Computed values

| compound | space group | system | theory | result | lab value |
|---|---|---|---|---|---|
| BiSb₃Te₆ | - | ultrathin sheet, biaxially strained in plane by +1% | DFT (PBE) | hole effective mass m_h* harmonically averaged over directions 0.506 mₑ; strain-induced change in total energy 1.181 meV atom⁻¹; average in-plane stress (tensile positive) 0.689 N/m | - |
| 3C-SiC | F4̄3m, No. 216 | +1.5% (001) biaxial strain, out-of-plane dimension fixed | MACE-MPA-0 (machine-learned potential) | strain-induced change in total energy 7.196 meV atom⁻¹; average in-plane normal stress (+ tensile, − compressive) 7.097 GPa | - |
| NbVGa₆ | C2/m, No. 12 | - | MACE-MPA-0 (machine-learned potential) | modulus of rigidity (Hill average) 73.50 GPa; aggregate Young's modulus Y (VRH) 184.1 GPa | - |
| HfSiO₄ | C2/c, No. 15 | - | DFT (PBEsol) | mean bond length between the Hf site and its 4 nearest neighbours 1.929 Å | - |
| Ruddlesden-Popper Ba₂SnO₄ | I4/mmm, No. 139 | -2.4% biaxial strain parallel to (001) | DFT (PBE) | lowest q = 0 optical phonon frequency ν_opt (minus sign if imaginary) 91.05 cm⁻¹ | - |
| Pb4S3Se | Imma | - | HSE06 hybrid DFT | theoretical E_gap 0.71 eV | - |
| KSnAs | P6₃mc, No. 186 | - | r2SCAN meta-GGA | formation enthalpy -0.50 eV/atom | - |
| ordered Ba₀.₅Ca₀.₅ZrO₃ | Fm3̄m, No. 225 | - | r2SCAN meta-GGA | atomic volume 14.4 Å3/atom | - |
| rutile WO₂ | P4₂/mnm, No. 136 | - | DFT (PBEsol) | atomic volume 11.0 Å3/atom | WO2 (P21/c): volume = 11.09 Å³/atom (diffraction) |
| ZrMo₂N₃ | P6₃22, No. 182 | -2.4% biaxial strain parallel to (112̄0) | r2SCAN meta-GGA | theoretical E_gap 0.00 eV | - |
| ordered Hf₀.₂₅Zr₀.₇₅O₂ | I4̄2m, No. 121 | -1.5% biaxial strain parallel to (110) | PET-OMat-S (machine-learned potential) | strain-induced change in total energy 4.565 meV atom⁻¹; average in-plane normal stress (+ tensile, − compressive) -4.337 GPa | - |
| WO₃ | Pm3̄m, No. 221 | - | PET-OMAD-S (machine-learned potential) | longitudinal wave velocity of the polycrystalline aggregate 7.574 km s⁻¹; polycrystalline shear wave velocity 4.231 km s⁻¹; Θ_D (elastic) 584.9 K | WO3 (phase not stated): Debye temperature = 380 K (1 to 55 K, calorimetric, heat capacity) |